First-principles data

HISS predicts that Y2RuAgC (space group P4/mmm) has an average volume per atom of 19.1 A^3/atom.

Experimentally, TiF2 (Fm-3m) has a volume of 11.42 Å³/atom (diffraction). HSE06+D3 predicts that titanium(II) fluoride (space group R3m) has an average volume per atom of 11.5 A^3/atom.

Experimentally, Gd2Si2O7 (P-1) at ambient pressure has a volume of 12.29 Å³/atom (diffraction). r2SCAN gives gadolinium disilicate (space group C2/m) (P = 5 GPa) an average volume per atom of 13.0 A^3/atom.

In experiments on Bi2Te3 (R-3m), the volume is 33.95 Å³/atom (diffraction). rVV10 predicts that Bi2Te3 (space group R3m) has an average volume per atom of 36.6 A^3/atom.

HSE06 gives Ba2Zn2SiPb (space group P-6m2) an average volume per atom of 30.3 A^3/atom.

PET-MAD-S 1.6 (machine-learned potential) gives K2NaLiSe2 (space group P-4m2) an average volume per atom of 26.8 A^3/atom.

r²SCAN+rVV10 predicts that V4Ru6ZnIn (space group I4/mmm) has an average volume per atom of 13.8 A^3/atom.

PBEsol predicts that Tl2SbBi (space group I-42d) has an average volume per atom of 38.5 A^3/atom.

Measurements on GaP (F-43m) find a volume of 20.24 Å³/atom (diffraction). PBEsol predicts that zinc-blende GaP (space group F-43m) has an average volume per atom of 20.1 A^3/atom.

r²SCAN+D3(BJ)-ATM+SOC predicts that the Rh-Cu-In compound RhCu2In (space group P4/mmm) has an average volume per atom of 14.1 A^3/atom.

PET-MAD-S 1.6 (machine-learned potential) gives the indium aluminum nitride InAl2N3 (space group I-4m2) (-3% strain applied along the [110] axis) an average volume per atom of 11.9 A^3/atom.

LDA predicts that the Mg-Cu-Ga compound MgCu2Ga (space group Fm-3m) has an average volume per atom of 13.1 A^3/atom.

HSE06 predicts that AgZnNO4 (space group I-4) has an average volume per atom of 12.7 A^3/atom.

MACE-MPA-0 (machine-learned potential) gives the barium strontium magnesium arsenide BaSr3Mg2As4 (space group Cm) an average volume per atom of 30.1 A^3/atom.

Experimentally, unstrained CdSe (P63mc) has a volume of 28.05 Å³/atom (diffraction). LDA predicts that wurtzite cadmium(II) selenide (space group P6_3mc) (under biaxial strain of +2% in the (10-10) plane) has an average volume per atom of 28.0 A^3/atom.

In the lab, unstrained NbB (Cmcm) shows a volume of 11.39 Å³/atom (diffraction). r2SCAN gives CrB-type niobium monoboride (under biaxial strain of +4.5% in the (010) plane) an average volume per atom of 12.2 A^3/atom.

HSE06 predicts that ordered Sc0.5Ga0.5N (space group Amm2) has an average volume per atom of 10.4 A^3/atom.

PBEsol predicts that MnPdNi4 (space group F-43m) has an average volume per atom of 11.7 A^3/atom.

SevenNet-l3i5 (machine-learned potential) predicts that the V-Cr-W compound VCrW (space group I4mm) has an average volume per atom of 13.6 A^3/atom.

r²SCAN+SOC gives the thallium gallium aluminum arsenide TlGa2AlAs4 (space group I-42m) an average volume per atom of 24.4 A^3/atom.

SevenNet-0 (machine-learned potential) predicts that BaAu2SiO3Se (space group P1) has an average volume per atom of 21.0 A^3/atom.

PBEsol+D3(BJ)-ATM+SOC gives CsAgPo (space group P4/nmm) (under biaxial strain of +2% in the (001) plane) an average volume per atom of 34.7 A^3/atom.

PET-OMat-S (machine-learned potential) gives the Pt-Ag compound PtAg (space group P-3m1) an average volume per atom of 16.4 A^3/atom.

MACE-MPA-0 (machine-learned potential) predicts that ordered Mg0.5Zn0.5O (space group R-3m) has an average volume per atom of 9.9 A^3/atom.